First-principles data

According to r2SCAN+rVV10, Zr substituting for Ta in Sn2BiTaO6 in R3 (1 in 4) has a length of lattice vector a of 5.545 Å, a c lattice constant of 19.53 Å, a ⟨d⟩ from the doped site to its 6 NNs of 2.107 Å and a relative change in volume per atom of -1.894 %.

At the DFT (r2SCAN) level, an Y_W center in monoclinic wolframite-type copper tungstate (substitution level 1/4) (remark: not the ground state) shows a length of lattice vector a of 4.669 Å, a b of 5.408 Å, a c lattice constant of 5.258 Å, a ⟨d⟩ from the doped site to its 6 NNs of 2.274 Å and a relative change in volume per atom of 1.071 %.

At the hybrid DFT (HSE06) level, a Bi_Mg center (site 1 of 3) in Mg3Sc2SiO8 in Cm (substitution level 1/6) shows a length of lattice vector a of 16.85 Å, a b of 3.439 Å, a c lattice constant of 5.765 Å, a ⟨d⟩ from the doped site to its 4 NNs of 2.360 Å and a relative change in volume per atom of 8.543 %.

At the DFT-PBEsol level, a Pt_Pd center (site 1 of 2) in Fe2CoPd in P4/mmm (doped with 16.7% platinum) shows a length of lattice vector a of 2.716 Å, a c lattice constant of 19.75 Å, a ⟨d⟩ from the doped site to its 12 NNs of 2.671 Å and a relative change in volume per atom of 0.114 %.

At the DFT (r2SCAN) level, Sc2In3 in P4/m shows a length of lattice vector a of 7.161 Å, a c lattice constant of 4.406 Å, a crystal density of 6.385 g/cm³, a nearest-neighbor distance averaged over all atoms of 3.040 Å and a shortest interatomic distance of 3.024 Å.

According to DFT (r2SCAN), a Cl_O center (next to 1 Hf and 2 Sn) in HfSn2GeO8 in P-4m2 (substitution level 1/16) has a length of lattice vector a of 3.937 Å, a c lattice constant of 10.50 Å, a ⟨d⟩ from the doped site to its 3 NNs of 2.556 Å and a relative change in volume per atom of 4.530 %.

At the DFT (r2SCAN) level, Zn2PbTe4 in Fmm2 shows a length of lattice vector a of 8.515 Å, a b of 8.529 Å, a c lattice constant of 12.57 Å, a crystal density of 6.170 g/cm³, a nearest-neighbor distance averaged over all atoms of 2.692 Å and a mean Pb–neighbor distance (4 nearest neighbors) of 2.928 Å.

At the DFT (r2SCAN) level, WCoNi2 in I-4m2 shows a length of lattice vector a of 3.585 Å and a c lattice constant of 7.151 Å.

At the DFT (r2SCAN) level, a Mo_Co center in Heusler FeCo2Ge (substitution level 1/16) shows a length of lattice vector a of 5.732 Å, a ⟨d⟩ from the doped site to its 8 NNs of 2.536 Å and a relative change in volume per atom of 1.477 %.

According to DFT (r2SCAN), Y2PdIn8 in P4/mmm has a length of lattice vector a of 4.664 Å and a c lattice constant of 12.02 Å.

According to DFT (r2SCAN), an Al_As center in Ti2CAs in P63/mmc (doped with 25% aluminum) has a length of lattice vector a of 3.161 Å, a c lattice constant of 12.42 Å, a ⟨d⟩ from the doped site to its 6 NNs of 2.901 Å and a relative change in volume per atom of 1.371 %.

At the DFT (r2SCAN) level, LaYCo2 in Amm2 shows a length of lattice vector a of 3.903 Å, a b of 4.137 Å, a c lattice constant of 10.58 Å, a crystal density of 6.720 g/cm³, a nearest-neighbor distance averaged over all atoms of 2.583 Å and a shortest interatomic distance of 2.243 Å.

At the DFT (r2SCAN) level, Nb substituting for Ti in Hf3Ti2Sb3 in P63/mcm (25% Nb) shows a length of lattice vector a of 8.233 Å, a c lattice constant of 5.525 Å, a ⟨d⟩ from the doped site to its 8 NNs of 2.865 Å and a relative change in volume per atom of 0.520 %.

According to DFT (r2SCAN), Ru substituting for Si (site 2 of 3) in orthorhombic BaSi2 in Pnma (1 in 16) has a length of lattice vector a of 8.838 Å, a b of 6.780 Å, a c lattice constant of 11.76 Å, a ⟨d⟩ from the doped site to its 3 NNs of 2.451 Å and a relative change in volume per atom of -0.486 %.

According to DFT (r2SCAN), an Au_Zn center in Ti2TaZn6 in P6/mmm (substitution level 1/18) has a length of lattice vector a of 7.359 Å, a c lattice constant of 2.893 Å, a ⟨d⟩ from the doped site to its 3 NNs of 2.518 Å and a relative change in volume per atom of 0.905 %.

According to DFT-PBEsol, a Zn_Co center in TaIrCo4 in F-43m (substitution level 1/16) has a length of lattice vector a of 6.598 Å, a ⟨d⟩ from the doped site to its 6 NNs of 2.360 Å and a relative change in volume per atom of 0.611 %.

According to DFT (r2SCAN), La6PSb5 in C2/m has a length of lattice vector a of 7.944 Å, a b of 13.75 Å and a c lattice constant of 7.936 Å.

At the DFT (r2SCAN) level, an As_Te center (site 2 of 3) in HgZn2Te3 in Cc (doped with 5.56% arsenic) shows a length of lattice vector a of 7.628 Å, a b of 13.22 Å, a c lattice constant of 7.632 Å, a ⟨d⟩ from the doped site to its 4 NNs of 2.452 Å and a relative change in volume per atom of -1.500 %.

At the DFT (r2SCAN) level, Be substituting for Al (next to 4 As) in InAl3As3Sb in Pm (1 in 12) shows a length of lattice vector a of 5.889 Å, a b of 4.134 Å, a c lattice constant of 8.293 Å, a ⟨d⟩ from the doped site to its 4 NNs of 2.330 Å and a relative change in volume per atom of -1.700 %.

According to DFT (r2SCAN), a P_Te center in Cu3VSe2Te2 in Cmm2 (substitution level 1/8) has a length of lattice vector a of 7.972 Å, a b of 8.194 Å, a c lattice constant of 5.714 Å, a ⟨d⟩ from the doped site to its 4 NNs of 2.257 Å and a relative change in volume per atom of -1.633 %.

At the r2SCAN+D3(BJ) level, 2H-tin disulfide in P-3m1 shows a length of lattice vector a of 3.659 Å and a c lattice constant of 5.955 Å. In the lab, SnS2 (P-3m1) shows a = 3.64 Å (hP3).

At the DFT (r2SCAN) level, a P_Al center in β-silver aluminate (substitution level 1/8) shows a length of lattice vector a of 5.400 Å, a b of 7.136 Å, a c lattice constant of 5.400 Å, a ⟨d⟩ from the doped site to its 4 NNs of 1.538 Å and a relative change in volume per atom of 2.159 %.

According to r2SCAN+D3(BJ), vanadium at the Mo position in 2H-molybdenum diselenide in P63/mmc (doped with 25% vanadium) has a length of lattice vector a of 3.307 Å, a c lattice constant of 12.95 Å, a ⟨d⟩ from the doped site to its 6 NNs of 2.482 Å and a relative change in volume per atom of -0.177 %.

At the DFT-PBEsol level, Tb2Fe2CSi2 in C2/m shows a length of lattice vector a of 10.40 Å, a b of 3.879 Å, a c lattice constant of 6.678 Å, a crystal density of 7.991 g/cm³, a nearest-neighbor distance averaged over all atoms of 2.127 Å and a cell angle beta (conventional cell) of 129.8 °. When it is measured, a = 10.628, b = 3.936, c = 6.77 Å (295 K, powder X-ray diffraction, on the paper's own axes).